DFT results

At the DFT (LDA) level, the (010) surface of NbAs2 (space group C2/m) (6.8 Å film) (remark: doubtful: it includes the strain energy of another functional's geometry) shows a surface formation energy of 1.84 J m⁻².

According to MACE-MPA-0+D3(BJ) (machine-learned potential), cuprite cuprous oxide has an atomic volume of 12.8 A^3/atom. Experiment gives it a volume of 12.96 Å³/atom (diffraction).